First-principles data

GGA-PBE predicts that Co3InSnS2 (R-3m) (-1.5% biaxial strain in the (11-20) plane) has a cell length a of 5.257 Å, a unit cell dimension c of 13.42 Å, a crystal density of 7.271 g/cm³, a mean NN distance of 2.302 Å, a smallest first-neighbour distance of tin of 2.628 Å and a longest center-to-vertex distance in the Sn coordination polyhedron of 2.677 Å. Experimentally, unstrained Co3InSnS2 (rhombohedral, R-3m) has a = 5.319 Å.

HSE06@PBE predicts that cubic GaAl$_3$N$_4$ (Pm$\bar{3}$m) ((001) in-plane biaxial strain of +2.25%) has a calculated minimum direct band gap of 2.888 eV. In the lab, GaAl3N4 (alloy, P63mc) shows a band gap of 5.2 eV (film, doped, 295 K, photoluminescence).